Simulation summary

rev-vdW-DF2 gives monoclinic ordered WSe<sub>1.5</sub>S<sub>0.5</sub> in Cm, No. 8 (under biaxial strain of +2.4% in the (001) plane) a computed band gap E<sub>g</sub> of 0.77 eV.
HSEsol predicts that a 2D sheet of W<sub>2</sub>MoTe<sub>6</sub> has a computed band gap E<sub>g</sub> of 1.66 eV.
DFT-PBE predicts that InGaAlP3 in Imm2 (+1% biaxial strain in the (001) plane) has a computed band gap E<sub>g</sub> of 1.27 eV.
hybrid DFT (HSE06) gives rhombohedral InAlZnO<sub>4</sub> in R3m, No. 160 a computed band gap E<sub>g</sub> of 3.59 eV.
DFT (LDA) gives Pd3Bi2Se2 in C2/m a computed band gap E<sub>g</sub> of 0.00 eV. When it is measured, the band gap is 0 eV (a metal, no gap).
PBE+D3(BJ) gives tetragonal ordered CdSe<sub>0.5</sub>Te<sub>0.5</sub> in P-4m2, No. 115 a computed band gap E<sub>g</sub> of 0.49 eV.
LAK gives Li2BaI4 in P-42m a computed band gap E<sub>g</sub> of 3.95 eV.
BLYP predicts that In2GaAlO6 in P-6m2 has a computed band gap E<sub>g</sub> of 1.89 eV.
DFT (r2SCAN) gives tetragonal MgSnO<sub>2</sub> in P4mm, No. 99 (with the lattice vectors of CdSnO<sub>2</sub>) a computed band gap E<sub>g</sub> of 1.65 eV.
DFT-PBE gives orthorhombic ordered Zr<sub>0.25</sub>Ti<sub>0.75</sub>O<sub>2</sub> in C222, No. 21 (+3% (010) biaxial strain, out-of-plane dimension fixed) a computed band gap E<sub>g</sub> of 2.13 eV.
rev-vdW-DF2 predicts that monoclinic Sc<sub>2</sub>GaAl<sub>2</sub>N<sub>5</sub> in C2/m, No. 12 (with the lattice vectors of Sc<sub>2</sub>InAl<sub>2</sub>N<sub>5</sub>) has a computed band gap E<sub>g</sub> of 1.12 eV.
PBE+D3 predicts that trigonal B<sub>2</sub>AlP<sub>2</sub>As in P3m1, No. 156 (+2.4% [0001] uniaxial strain) has a computed band gap E<sub>g</sub> of 0.39 eV.
HSEsol gives a 2D sheet of ordered Hg<sub>0.5</sub>Zn<sub>0.5</sub>Br<sub>2</sub> a computed band gap E<sub>g</sub> of 3.07 eV.
DFT (r2SCAN) gives breithauptite (NiSb) in P63/mmc (+2% uniaxial strain along [0001], other dimensions held) a computed band gap E<sub>g</sub> of 0.00 eV.
rSCAN gives a 2D sheet of WMoSeS<sub>2</sub>Te (+0.8% uniaxial strain along the shortest lattice vector) a computed band gap E<sub>g</sub> of 1.55 eV.
PBE0 gives tetragonal Cs<sub>2</sub>SnCl<sub>6</sub> in I4/mmm, No. 139 a computed band gap E<sub>g</sub> of 4.70 eV. In the lab, Cs2SnCl6 (Fm-3m) shows an optical gap of 4.66 eV (diffuse reflectance).
GW (G₀W₀@PBE) predicts that cubic perovskite BaTiO<sub>3</sub> has a computed band gap E<sub>g</sub> of 3.04 eV. As measured, it has a band gap of 3.41 eV (thermal gap from high-temperature equilibrium conductivity (above 600 C), conductivity minimum vs PO2).
r2SCAN+D3(BJ) gives orthorhombic LiBiSCl<sub>2</sub> in Cmcm, No. 63 a computed band gap E<sub>g</sub> of 2.75 eV.
r2SCAN+rVV10 predicts that rhombohedral PtCo<sub>3</sub>Si<sub>4</sub> in R3, No. 146 has a computed band gap E<sub>g</sub> of 0.00 eV.
hybrid DFT (HSE06) gives orthorhombic MgHgSeTe in Pmm2, No. 25 a computed band gap E<sub>g</sub> of 1.10 eV.
DFT-PBEsol gives SnPtTe4 in P2/m (-1.2% uniaxial strain along [010]) a computed band gap E<sub>g</sub> of 0.00 eV.
DFT (r2SCAN) gives CdZnW4O10 in Amm2 a computed band gap E<sub>g</sub> of 0.00 eV.
GW (G₀W₀@PBE) predicts that fluorite CaF<sub>2</sub> (under biaxial strain of +2% in the (001) plane) has a computed band gap E<sub>g</sub> of 10.17 eV. In the lab, unstrained CaF2 (Fm-3m) shows a band gap of 12.6 eV.
hybrid DFT (HSE06) gives a sheet of MoSeTe a computed band gap E<sub>g</sub> of 1.93 eV.
PBE0 gives CuInF4 in C2/m (-0.8% biaxial strain in the (001) plane) (remark: doubtful: the step to a band edge, which was taken from another method's bands, may not hold here) a computed band gap E<sub>g</sub> of 1.30 eV.
HSE06@PBE gives rhombohedral ordered AlAs<sub>0.5</sub>Sb<sub>0.5</sub> in R3m, No. 160 a computed band gap E<sub>g</sub> of 0.98 eV.
DFT-PBEsol predicts that rhombohedral Al<sub>3</sub>NO<sub>3</sub> in R-3m, No. 166 has a computed band gap E<sub>g</sub> of 4.11 eV.
DFT (r2SCAN) predicts that Ag2InSn in P3m1 (-0.8% biaxial strain in the (0001) plane) has a computed band gap E<sub>g</sub> of 0.00 eV.
DFT-PBEsol gives Mg2Zn3O5 in R3m (-2% biaxial strain in the (10-10) plane) a computed band gap E<sub>g</sub> of 1.26 eV. Experimentally, Zn0.6Mg0.4O (alloy, wurtzite, P63mc) has an optical gap of 4.35 eV (film, 298 K, direct-gap plot, excitonic edge, barrier layer, optical transmittance).
HSEsol predicts that cubic Ag<sub>2</sub>O has a computed band gap E<sub>g</sub> of 1.17 eV. Experiment gives Ag2O (Pn-3m) a band gap of 1.2 eV (300 K).
DFT-PBEsol predicts that tetragonal Pb<sub>2</sub>ZrTiO<sub>6</sub> in P4mm, No. 99 has a computed band gap E<sub>g</sub> of 1.78 eV.
HSE06@PBE predicts that tetragonal NbNO in I4<sub>1</sub>md, No. 109 (under biaxial strain of +3% in the (001) plane) has a computed band gap E<sub>g</sub> of 2.29 eV. Measurements on NbNO (P21/c) find an optical gap of 2.1 eV (at an unstated temperature, on a film).